compound & space group & case & functional & remark & result & measured \\
\hline
RbLiTe & F-43m & - & WC & - & formation energy -0.86 eV per atom & - \\
PdTiGe & P-62m & +3.6% biaxial strain parallel to (0001) & DFT (r2SCAN) & - & lowest zone-center optical phonon frequency (negative if imaginary) 65.97 cm-1 & - \\
W2ZrN3 & R32 & - & SCAN & doubtful: it includes the strain energy of another functional's geometry & formation energy -0.75 eV per atom & - \\
NaGeCl3 & R3c & +2.25% (0001) biaxial strain, out-of-plane dimension fixed & GAM & - & lowest zone-center optical phonon frequency (negative if imaginary) 40.70 cm-1; mean clamped-ion dielectric constant 2.702; n_avg (long-wavelength limit, mean over directions) 1.644; Δn (n_e − n_o) -0.034 & - \\
ScNb2Si & P4/mmm & on the lattice of ScNb2Al & LAK & doubtful & mean magnitude of the group velocity on the Fermi surface 3.094 10⁵ m/s & - \\
Cd2PbS2Se & Cmc21 & - & PET-MAD-S 1.6 (machine-learned potential) & - & K_0 44 GPa & - \\
Pd2La2Si & Immm & - & DFT-PBEsol & doubtful: the average over energy may be far from the value at the Fermi level itself, and can even change the other way & near-Fermi-level density of states (DOS, window half-width ≈ 0.2 eV) 0.480 states/eV per atom & - \\
ordered Ge0.5Sn0.5O2 & Cmmm & - & HSEsol & - & calculated lowest direct bandgap 2.822 eV & - \\
ZrSi & Cmcm & - & hybrid DFT (HSE06) & doubtful: it includes the strain energy of another functional's geometry & formation energy -0.57 eV per atom & ZrSi (phase not stated): formation enthalpy -35 kcal/mol (298 K) \\
RhLa2Ca2 & P4/mmm & - & DFT-PBEsol & - & lowest zone-center optical phonon frequency (negative if imaginary) 57.58 cm-1; 300 K lattice-scattering resistivity in the basal plane 64.38 μΩ·cm; phonon-limited resistivity along the c axis at 300 K 62.94 μΩ·cm; EPC constant λ 0.489; electronic mean free path at T = 300 K 3.761 nm & - \\
RuAu3 & P-6m2 & - & DFT (LDA) & - & near-Fermi-level density of states (DOS, window half-width ≈ 0.2 eV) 0.968 states/eV per atom; mean magnitude of the group velocity on the Fermi surface 3.832 10⁵ m/s; spin polarization P close to the Fermi level 13.91 %; maximum local spin moment 0.571 μ_B & - \\
ordered Ga0.2Al0.8P & I-4m2 & - & WC & - & harmonic mean of the directional hole effective masses 0.319 m_0 & - \\
zinc-blende CdTe & F-43m & +2% biaxial strain in the (110) plane & DFT (r2SCAN) & - & mass per unit volume 5.529 g/cm^3; avg. NN distance r_NN 2.853 Å; shortest Te–neighbor distance in the first coordination shell 2.853 Å; distance from Te to its farthest first-shell neighbor 2.870 Å; out-of-plane strain normal to (110) -1.730 % & unstrained CdTe (zincblende, F-43m): density 5.8 g/cm³ (300 K) \\
low quartz (SiO2) & - & external pressure of 3 GPa & DFT-PBEsol & - & volume 11.9 Å3/atom & SiO2 (P3221) at ambient pressure: volume 12.55 Å³/atom (diffraction) \\
PtAl & P4/mmm & - & DFT-PBEsol & - & near-Fermi-level density of states (DOS, window half-width ≈ 0.4 eV) 0.343 states/eV per atom; highest Γ-point phonon frequency of the simulation cell 292.3 cm-1 & - \\
AlCuRhTi & F-43m & - & BLYP & - & volume 14.8 Å3/atom & - \\